## Be4ZnSe5 (I-4m2)
SevenNet-l3i5 (machine-learned potential) results
B$_0$: 73 GPa

## AuIn$_2$Sn (I-4m2, no. 119)
r2SCAN results
ab-plane ρ × λ: 8.644 10⁻¹⁶ Ω m²
c-axis resistivity scaling figure of merit (ρ$_{0λ}$): 9.151 10⁻¹⁶ Ω m²

## CoPtSi$_4$ (P4/mmm, no. 123)
PBEsol results
C33: 249.9 GPa
C44: 64.39 GPa
intraband plasma frequency ω$_p$ (isotropic average): 5.031 eV
intraband plasma frequency ω$_p$ (E ∥ ab): 5.261 eV
Drude plasma frequency for light polarized along c: 4.537 eV
directionally averaged resistivity–mean free path product: 16.41 10⁻¹⁶ Ω m²

## BaAuIn (P-6m2, no. 187)
PET-MAD-S 1.6 (machine-learned potential) results
Hill-averaged shear modulus G$_H$: 14.95 GPa
aggregate Young's modulus Y (VRH): 40.01 GPa
C11: 74.67 GPa
C12: 49.56 GPa
C13: 30.20 GPa
C33: 39.03 GPa

## Sn9Si (R3m)
HSE06 results
computed band gap: 0.0 eV

## Sc$_2$AlN$_3$ (I4/mmm, no. 139), uniaxially strained by +1.5% along [001]
r2SCAN results
volume per atom: 11 Å^3/atom

## NbW (Cmmm, no. 65)
BLYP results
volume per atom: 18 Å^3/atom

## gallium tantalate (Cmmm, no. 65), uniaxially strained by +1% along [010]
MS2 results
computed band gap: 2.2 eV
experiment: unstrained GaTaO4 (P2/c): band gap 4.61 eV (powder, diffuse reflectance)

## WZ gallium arsenide
r2SCAN results
computed band gap: 1.0 eV
experiment: GaAs (F-43m): band gap 1.42 eV (300 K)

## ScIrRhSi2 (I-4m2)
HSE06 results
volume per atom: 15 Å^3/atom

## ordered GaTe$_{0.75}$Se$_{0.25}$ (P3m1, no. 156), under 4.5 GPa pressure
PET-OMat-S+D3(BJ) (machine-learned potential) results
volume per atom: 26 Å^3/atom

## NiZrO3 (R-3)
MACE-MPA-0 (machine-learned potential) results
minimum optical phonon frequency ω$_{min}$ at the Γ point (imaginary modes negative): 153.7 cm⁻¹